DFT results

Task: estimate the r2SCAN result for AgAuAl2O4 (P-6m2).
Answer: average volume per atom 11.1 Å³/atom

Task: estimate the a hybrid's calculation of manganese's light (HSE06 ΔSCF on r2SCAN+U's structure, scaled to measurement) result for Sr3MgSi2O8 (C2/c).
Answer: Eem(Mn²⁺) 1.83 eV

Task: estimate the LDA result for MnSiAs2O6 (P-1, #2) (compare: mixture).
Answer: V0 (LDA) 13.72 Å³/atom, formation energy in the local density approximation -1.902 eV per atom and largest magnetic moment on any atom from DFT-LDA 3.64 μB

Task: estimate the r2SCAN result for GeSi2O6 (C2/c, #15).
Answer: ΔHf -2.54 eV per atom

Task: estimate the HSE06 result for Ga3Na3As4O12 (F-43c, #219).
Answer: computed band gap Eg 5.32 eV

Q: What does r2SCAN+rVV10 give for Gd4O9 (Cm, #8)?
A: The average volume per atom is 13.3 Å³/atom.

Q: What does r2SCAN give for Ca7Mn16BeAs16 (Pm)?
A: The compression modulus is 59 GPa.

Task: estimate the r2SCAN, against HSE06's band edges result for a nickel-for-copper substitution (NiCu) in Sn4Be5Cu4Li6SiS20 (I-4, #82).
Answer: donor level below the CBM 1.80 eV, EA − EV 2.41 eV, energy separation between the deepest defect level and the nearest band edge 1.00 eV, defect-related photoluminescence (PL) peak energy 1.53 eV and classical capture barrier 2.15 eV

Q: What does r2SCAN+rVV10 give for monoclinic FeAsO4 (P2_1/c, #14)?
A: The compression modulus is 83 GPa.

Task: estimate the PBEsol result for Mn2WTa (Fm-3m, #225).
Answer: ΔHf -0.05 eV per atom

Task: estimate the r2SCAN result for the (21-30) face of AlCo3Ta2 (P6_3/mmc, #194).
Answer: surface energy per unit area 2.83 J/m^2

Task: estimate the r2SCAN+rVV10 result for SnZnP2 (Pna2_1, #33).
Answer: density ρ 4.57 g/cm³, decomposition energy ΔEd (compound minus competing phases) 10 meV per atom and cohesion energy 3.31 eV per atom
In the lab, SnZnP2 (chalcopyrite, I-42d) shows a density of 4.53 g/cm³ (from lattice constants).

Task: estimate the r2SCAN+rVV10 result for Bi2O3 (Pnma, #62).
Answer: density ρ 9.38 g/cm³, decomposition energy ΔEd (compound minus competing phases) 77 meV per atom and cohesion energy 3.96 eV per atom
Measurements on Bi2O3 (P21/c) find a cohesive energy of 3.61 eV per atom (heats of formation). Measurements on Bi2O3 (phase not stated) find a density of 9.044 g/cm³ (from fused basic nitrate).

Q: What does r2SCAN+rVV10 give for PbSr3Se4 (I4/mmm, #139)?
A: The average volume per atom is 30.0 Å³/atom.

Q: What does PBEsol give for TiBe2Sr4BaN6 (P4/nmm, #129)?
A: The density ρ is 4.56 g/cm³ and the decomposition energy ΔEd (compound minus competing phases) is 41 meV per atom.

Q: What does r2SCAN+rVV10 give for Nb2SnSeS4 (P2_1/c, #14)?
A: The compression modulus is 43 GPa.

Q: What does r2SCAN give for the (0001) face of Zr3Si2C2 (P6_3/mmc, #194)?
A: The surface energy per unit area is 1.61 J/m^2.

Task: estimate the r2SCAN result for the (010) surface of Ti3Ge (Cmcm).
Answer: surface energy per unit area 2.02 J/m^2

Q: What does HSE06 give for Ni5Ta3Sb5 (C2, #5)?
A: The computed smallest valence-to-conduction band separation at the same k-point is 1.07 eV.

Q: What does r2SCAN give for Ti3Co4Sb3 (Imm2)?
A: The density ρ is 7.90 g/cm³, the decomposition energy ΔEd (compound minus competing phases) is 128 meV per atom, the cohesion energy is 4.52 eV per atom and the D(EF) is 0.25 per eV per atom.

Task: estimate the r2SCAN+U result for NiMgO3 (R-3, #148).
Answer: shear modulus 102 GPa and Young's modulus (Y) 259 GPa

Q: What does r2SCAN+rVV10 give for La3GeTe2 (I4/mmm, #139)?
A: The density ρ is 6.27 g/cm³, the decomposition energy ΔEd (compound minus competing phases) is 48 meV per atom, the cohesion energy is 5.24 eV per atom and the D(EF) is 0.47 per eV per atom.

Q: What does r2SCAN+rVV10 give for Hf2CsGe2S2 (I4/mmm, #139)?
A: The average volume per atom is 21.1 Å³/atom.

Q: What does r2SCANh give for CrGa20Y11O48 (C2, #5) (remark: the magnetic order is undecided)?
A: The max. atomic moment is 2.50 μB and the Js is 0.04 T.